[PET-MAD-S 1.6 (machine-learned potential)] rutile SnO2 (P42/mnm): lowest optical phonon frequency at Γ (imaginary shown as negative) = 114.5 1/cm
[r2SCAN] defect chalcopyrite In2ZnSe4, +0.75% (001) biaxial strain: lowest optical phonon frequency at Γ (imaginary shown as negative) = 67.83 1/cm, average high-frequency dielectric constant = 6.723, direction-averaged n(0) = 2.593 [experiment: In2ZnSe4 (I-4): electronic permittivity 6.84 (film, nanostructure, transmittance and reflectance)]
[PBE] HfSTe, atomically thin sheet, biaxial strain ε_∥ = +1%: lowest optical phonon frequency at Γ (imaginary shown as negative) = 73.26 1/cm
[PBEsol] CuPt-type GaInP2: lowest optical phonon frequency at Γ (imaginary shown as negative) = 62.27 1/cm
[optB88-vdW] 1T-HfSe2, +0.8% (0001) biaxial strain: lowest optical phonon frequency at Γ (imaginary shown as negative) = 90.66 1/cm
[PBEsol] HfSiC2 (P6_3mc), +1.5% (10-10) biaxial strain: lowest optical phonon frequency at Γ (imaginary shown as negative) = 42.99 1/cm
[r2SCAN] SnSi3 (tin silicide) (R-3m), lattice fixed to that of GeSi3: lowest optical phonon frequency at Γ (imaginary shown as negative) = -89.83 1/cm
[SevenNet-0 (machine-learned potential)] Sr2PbZrO6 (strontium lead zirconium oxide) (Fm-3m), at p = 7.5 GPa: lowest optical phonon frequency at Γ (imaginary shown as negative) = -200.8 1/cm
[MACE-MPA-0 (machine-learned potential)] CuZn3O4 (copper zinc oxide) (Pm): lowest optical phonon frequency at Γ (imaginary shown as negative) = 73.17 1/cm
[SevenNet-l3i5 (machine-learned potential)] Mg4N (magnesium nitride) (Pm-3m): lowest optical phonon frequency at Γ (imaginary shown as negative) = 183.6 1/cm
[MACE-MPA-0 (machine-learned potential)] Nb-Rh compound NbRh3 (Pm-3m): lowest optical phonon frequency at Γ (imaginary shown as negative) = 122.8 1/cm
[MACE-MPA-0 (machine-learned potential)] Rh6ScAsP3 (P-6): lowest optical phonon frequency at Γ (imaginary shown as negative) = 54.06 1/cm
[PBE] wurtzite CdTe (P63mc): lowest optical phonon frequency at Γ (imaginary shown as negative) = 24.75 1/cm
[EAM (force field)] Fe2CoPd2Ni (Amm2): lowest optical phonon frequency at Γ (imaginary shown as negative) = 129.8 1/cm
[SevenNet-0 (machine-learned potential)] Al6P5As (P-4m2): lowest optical phonon frequency at Γ (imaginary shown as negative) = 71.51 1/cm
[PBE] BaSrTi2O6 (barium strontium titanium oxide) (I4mm): lowest optical phonon frequency at Γ (imaginary shown as negative) = -97.44 1/cm, average high-frequency dielectric constant = 5.894, direction-averaged n(0) = 2.428 [experiment: Ba0.5Sr0.5TiO3 (alloy, Pm-3m): electronic permittivity 5.72 (298 K, square of refractive index, film deposited at 40% OMR, refractive index squared), refractive index 2.37 (film, at 600 nm, 298 K)]
[MACE-MPA-0 (machine-learned potential)] Au-Ag-Sn compound Au3AgSn4 (Pmma): lowest optical phonon frequency at Γ (imaginary shown as negative) = 17.25 1/cm
[MACE-MPA-0 (machine-learned potential)] hexagonal BaZrSe3 (P63/mmc), at 3 GPa: lowest optical phonon frequency at Γ (imaginary shown as negative) = -36.57 1/cm
[PET-OMat-S (machine-learned potential)] Zn8S4Te3Se (P3m1): lowest optical phonon frequency at Γ (imaginary shown as negative) = 33.39 1/cm
[CHGNet 0.3.0 (machine-learned potential)] CaMn2O3 (calcium manganese oxide) (Cmmm): lowest optical phonon frequency at Γ (imaginary shown as negative) = -126.5 1/cm
[PET-MAD-S 1.6 (machine-learned potential)] Li-Mg-Cd compound Li2MgCd (P6_3/mmc): lowest optical phonon frequency at Γ (imaginary shown as negative) = -31.50 1/cm
[PBE] MnF2 (manganese fluoride), atomically thin sheet: lowest optical phonon frequency at Γ (imaginary shown as negative) = 230.9 1/cm
[LDA] wurtzite BP (P63mc), at 7.5 GPa: lowest optical phonon frequency at Γ (imaginary shown as negative) = 209.6 1/cm, average high-frequency dielectric constant = 9.155 [experiment: BP (zinc-blende, F-43m) at ambient pressure: electronic permittivity 8.2]
[r2SCAN] monoclinic NaOH, -2% (001) biaxial strain: lowest optical phonon frequency at Γ (imaginary shown as negative) = -248.3 1/cm, average high-frequency dielectric constant = 2.237, direction-averaged n(0) = 1.496 [experiment: unstrained NaOH (orthorhombic, Cmcm): refractive index 1.47 (at 589 nm, middle principal value)]